GeZr2O6 (C2) | HSE06 hybrid DFT | calculated direct band gap 6.201 eV
ordered ScIn₀.₅Ga₀.₅O₃ (P3̄m1, No. 164), +1.5% uniaxial strain along [0001] | GW (G0W0 from PBEsol) | calculated direct band gap 3.227 eV
Na₆Sn₂S₇ (sodium tin sulfide) (C2/c, No. 15) | DFT (PBE) | calculated direct band gap 2.038 eV
ordered MoS₀.₅Se₀.₅Te (P3m1, No. 156) | rev-vdW-DF2 | calculated direct band gap 0.993 eV
Pb3Si3N8 (R3), on the lattice of Hf3Si3N8 | DFT (PBE) | calculated direct band gap 0.607 eV
Cs₂LiVO₄ (cesium lithium vanadium oxide) (Cmc2₁, No. 36), +2% biaxial strain in the (001) plane | PBE+U | calculated direct band gap 4.299 eV
MgLu2O4 (I4/mmm), on the lattice of MgSc2O4 | DFT (PBEsol) | calculated direct band gap 3.452 eV
Pb₂CaI₆ (lead calcium iodide) (P3m1, No. 156), +1.5% biaxial strain in the (0001) plane, other dimensions held | DFT-LDA | calculated direct band gap 2.074 eV
Li2TiWO6 (R3), at 6 GPa | HSEsol | calculated direct band gap 5.005 eV
ordered In₀.₅Ga₀.₅S₀.₂₅Se₀.₇₅ (P3m1, No. 156), +2% biaxial strain in the (0001) plane | PBE0@PBE (remark: doubtful: the step to a band edge, which was taken from another method's bands, may not hold here) | calculated direct band gap 0.891 eV
ordered In₀.₅Ga₀.₅S₀.₅Se₀.₅ (P3m1, No. 156), +2.4% biaxial strain in the (0001) plane, other dimensions held | PBE0@PBE | calculated direct band gap 1.484 eV
ReO3-type WO₃, +2.4% biaxial strain in the (001) plane | r2SCAN meta-GGA | calculated direct band gap 1.843 eV [experimental value: unstrained WO3 (P21/c): smallest direct gap 3.5 eV (direct optical gap, photoelectrochemical)]
rutile TiO₂ | HSE03 | calculated direct band gap 3.104 eV [experimental value: smallest direct gap 3.2 eV (rutile)]
ordered InP₀.₈₇₅As₀.₁₂₅ (Cm, No. 8) | r2SCAN meta-GGA | calculated direct band gap 0.901 eV
ordered LiGa₀.₅Al₀.₅O₂ (C2/m, No. 12), +3% biaxial strain in the (010) plane, other dimensions held | DFT (PBE) | calculated direct band gap 4.547 eV
CdZnSSe (Pmm2) | GW (G0W0 from PBE) | calculated direct band gap 1.620 eV [experimental value: Cd0.5Zn0.5S0.5Se0.5 (wurtzite, P63mc): band gap 2.45 eV (film, 300 K, optical transmission)]
BSb, sheet | r2SCAN meta-GGA | calculated direct band gap 0.449 eV
Zr3Si3N8 (R3), +2.4% biaxial strain in the (0001) plane, other dimensions held | HSE06@PBE | calculated direct band gap 3.765 eV
ZnSnO₂ (zinc tin oxide) (Pmm2, No. 25), at 2 GPa | PBE+D3(BJ) | calculated direct band gap 1.380 eV
ordered Ba₀.₅Sr₀.₅TiO₃ (R3m, No. 160), +2% biaxial strain in the (0001) plane | PBEsol+SOC | calculated direct band gap 2.245 eV [experimental value: Ba0.5Sr0.5TiO3 (alloy, Pm-3m): smallest direct gap 3.96 eV (film, optical transmittance)]
MoWS4 (P-6m2), +1% biaxial strain in the (0001) plane, other dimensions held | HSE06 hybrid DFT | calculated direct band gap 1.870 eV [experimental value: unstrained Mo0.5W0.5S2 (alloy, P63/mmc): smallest direct gap 1.86 eV (300 K, A exciton transition energy, exciton binding not added)]
InGa₄AlP₆ (indium gallium aluminum phosphide) (Cm, No. 8), +1.5% biaxial strain in the (100) plane, other dimensions held | HSE06@PBE | calculated direct band gap 2.080 eV
ordered Mg₀.₃₇₅Cd₀.₅Hg₀.₁₂₅Se (Pm, No. 6), -2% biaxial strain in the (010) plane | B3LYP | calculated direct band gap 2.256 eV
ordered MoS₀.₅Se₁.₅, two-dimensional (2D) nanosheet | HSE06@PBE | calculated direct band gap 2.107 eV